formula & space group & system & functional & mean atomic volume [Å^3/atom] & measured \\
\hline
NbTiO4 & Cmmm & uniaxially strained by -1.5% along [100] & r²SCAN & 11.0 & - \\
Mo2CuCo & P4/mmm & - & SevenNet-0 (machine-learned potential) & 13.1 & - \\
TiMoCo4 & F-43m & - & revPBE & 12.3 & - \\
PbK4O4 & P-1 & at 0.5 GPa & GGA-PBEsol & 20.2 & PbK4O4 (P-1) at ambient pressure: volume 20.79 Å³/atom (diffraction) \\
ZrSnBa2O6 & P4/mmm & - & GGA-PBE & 15.2 & - \\
CoMnGe & P63/mmc & - & PET-OMat-S (machine-learned potential) & 12.3 & - \\
Pb2SSe & R-3m & +0.5% (0001) biaxial strain & GGA-PBE & 29.2 & - \\
La2Mg17 & P63/mmc & -2% (11-20) biaxial strain & GGA-PBE & 24.1 & unstrained La2Mg17 (P63/mmc): volume 25.05 Å³/atom (diffraction) \\
bcc iron & - & - & DFT-LDA & 10.4 & volume 11.77 Å³/atom (300 K, diffraction) \\
SnGeSiO6 & P2 & - & GGA-PBEsol & 17.3 & - \\
TiNbCo4 & F-43m & - & GGA-PBEsol & 12.0 & - \\
AlMg & R-3m & uniaxially strained by -2% along [1-100] & PET-OMat-S (machine-learned potential) & 19.2 & - \\
Zn4MgO5 & C2/m & -1.5% (001) biaxial strain & r²SCAN & 9.5 & - \\
Zn3Li & Fm-3m & - & PET-OMAD-S (machine-learned potential) & 13.4 & - \\
CdPbCs2Cl6 & P4/mmm & +1% (001) biaxial strain & PET-MAD-S 1.6+D3(BJ) (machine-learned potential) & 32.9 & - \\
GeSnCSe & R3m & at 2 GPa & PET-OMat-S (machine-learned potential) & 19.2 & - \\